Calculated properties

We ran r2SCAN on RbSbTe2 (R-3m) and found that its mean atomic volume is 37.8 Å3/atom.
We ran HSE06 on Li3(CN2)(OCN) (P3m1) and found that its mean atomic volume is 11.6 Å3/atom.
When olivine-type Mg2SnSe4 is calculated with HSE06, the mean atomic volume is 25.3 Å3/atom.
When BiTeCl (Pnma) is calculated with r2SCAN+rVV10, the mean atomic volume is 29.7 Å3/atom.
When Ca2RhH5 (P4/mmm) is calculated with r2SCAN, the mean atomic volume is 11.7 Å3/atom.
We ran r2SCAN+rVV10 on Mg2ZnBN3 (Pmmm) and found that its mean atomic volume is 12.5 Å3/atom.
When Hg2NbCl7 (I-4m2) is calculated with r2SCAN+rVV10, the mean atomic volume is 26.4 Å3/atom.
We ran r2SCAN on Lu(BF4)F2 (P-4) and found that its mean atomic volume is 13.7 Å3/atom.
When LiRhSeS (P3m1) is calculated with r2SCAN, the mean atomic volume is 16.9 Å3/atom.
We ran LDA on CsCl-type LuAu and found that its mean atomic volume is 20.3 Å3/atom. Measurements on it find a volume of 21.35 Å³/atom (diffraction).
When Ni12P5 (I4/m) is calculated with r2SCAN, the mean atomic volume is 10.8 Å3/atom. In the lab, it shows a volume of 11.15 Å³/atom (diffraction).
We ran r2SCAN on Zr2Nb3Al (R-3m) and found that its mean atomic volume is 19.6 Å3/atom.
We ran r2SCAN on Li2(BF4)F (I41/amd) and found that its mean atomic volume is 9.9 Å3/atom.
We ran r2SCAN+rVV10 on Li2GeBr4 (Pnma) and found that its mean atomic volume is 25.7 Å3/atom.
When YSnP2 (P4/mmm) is calculated with r2SCAN, the mean atomic volume is 22.6 Å3/atom.
When CaBe2Si2 (C2/m) (non-spin-polarized) is calculated with r2SCAN+rVV10, the mean atomic volume is 14.9 Å3/atom.